Pt2STe (R3m), sheet, 1 layer | PBE+D3(BJ) | average nearest-neighbour interatomic distance 2.465 Å | thickness between the outermost atoms 3.905 Å | lattice parameter a 3.758 Å
In6PSb5 (P-3m1, no. 164), (10-10)-oriented surface, 3.7 Å thin film | PET-OMAD-S (machine-learned potential) | surface energy σ 0.4 J m-2
ZnTe (F-43m, no. 216), (1 1 0)-oriented surface, 8.7 Å thin film | HSE06@PBE | calculated VBM–CBM gap 2.6 eV [measured: bulk ZnTe (F-43m): band gap 2.39 eV (2 K)]
CdSe2O5 (C2/c, no. 15), (0 0 1)-oriented surface, 7.8 Å thin film | PBEsol | electron affinity 3.5 eV
Ge4SSeTe2 (Cm, no. 8), (0 1 0)-oriented surface, 10.0 Å thin film | r2SCAN | IP 4.8 eV
trirutile MgTa2O6, (1 0 0)-oriented surface, 9.5 Å thin film | PBEsol | electron affinity 4.7 eV
Na2TaNbO6 (R-3, no. 148), (11-20)-oriented surface, 5.5 Å thin film | WC | IP 5.7 eV
ZrTiCSe (R3m, no. 160) | PBEsol | lattice parameter a 3.355 Å | lattice constant c 18.15 Å
zinc blende Si0.5Ge0.5, (1 1 0)-oriented surface, film thickness: 7.9 Å, termination: H | PBE | γ (relative to bulk and molecular H2) 0.228 J m-2
CoBr2, free-standing 2D crystal | PBEsol | largest local magnetic moment (spin contribution) 2.373 Bohr magnetons
BiSbSeTe2 (R3m), sheet, 1 layer | PBE | calculated VBM–CBM gap 0.8 eV
NiSb2 (Pnnm, no. 58), (0 0 1)-oriented surface, 7.8 Å thin film | r²SCAN+rVV10 | WF 4.8 eV
ordered SnS1.5Se0.5 (Ima2, no. 46), Fe_Sn center (next to 5 S and 1 Se), 1 out of 8 | LAK (remark: doubtful: it includes the strain energy of another functional's geometry) | ΔE_sub 1.3 eV
Ru4Pb4O13 (I-4m2, no. 119) | PBE | DOS within ~0.4 eV of E_F 0.542 states/eV per atom
body-centered tetragonal C, (1 0 1)-oriented surface, film thickness: 4.3 Å, termination: H | PBE | electron affinity 1.0 eV
CoNiZr2O6 (R3, no. 146) | LDA | largest local magnetic moment (spin contribution) 2.533 Bohr magnetons
CaCu2O3 (Pmmn, no. 59), Al_Cu center, 1 out of 8 | PBE | ΔE_sub -4.6 eV
Sc4AlN5 (C2/m) | PBE (remark: without LO-TO splitting) | highest optical phonon frequency at Γ 643 cm⁻¹
theta-Al2O3 (C2/m, no. 12), (0 0 1)-oriented surface, 5.5 Å thin film | PBE | IP 6.5 eV
ordered RuGe0.5Si0.5 (P4/mmm, no. 123) | r2SCAN | DOS within ~0.4 eV of E_F 0.162 states/eV per atom
TiBrCl (P4/nmm, no. 129) | LDA | lowest zone-center optical phonon frequency (negative if imaginary) 16.12 cm⁻¹
monoclinic ZrO2 (P2_1/c, no. 14), (1 0 0)-oriented surface, 5.1 Å thin film | rigid-ion Morse (force field) | surface energy σ 2.6 J m-2 [measured: ZrO2 (monoclinic, P21/c): mean surface energy 3.4 J/m² (surface enthalpy, anhydrous surface, averaged over facets, calorimetry on nanoparticles)]
MnFeSSe (Pmm2, no. 25) | vdW-DF-cx | DOS within ~0.2 eV of E_F 0.981 states/eV per atom | Fermi-surface average of v_F 2.160 10⁵ m/s | spin polarisation in the vicinity of the Fermi level -55.60 % | largest local magnetic moment (spin contribution) 1.318 Bohr magnetons
WMoS3Se (Cm, no. 8), free-standing 2D crystal, layer number N = 1 | r²SCAN+D3(BJ) (remark: doubtful) | reciprocal of the direction-averaged inverse hole effective mass 0.489 m_e